DFT (r2SCAN) run on Cd3BeS3Se (space group R3m) finished: lattice constant a = 8.007 Å, lattice constant c = 9.934 Å
HSE06@PBE run on t-HfO₂ (100), 9.0 Å thick film finished: theoretical band gap = 4.73 eV; vs experiment: bulk HfO2 (phase not stated): band gap 5.9 eV
DFT-PBE run on MnP-type NiSi finished: volume = 12.2 Å³ per atom; vs experiment: volume 12.10 Å³/atom (diffraction)
DFT (LDA) run on In₂Ga₃AlSb₆ (space group P3m1), neutral aluminum antisite on the indium site (site 1 of 2), periodic cell with 36 atoms finished: mean outward shift of the defect site's first shell of neighbours = -0.109 Å, largest shift of a host atom = 0.116 Å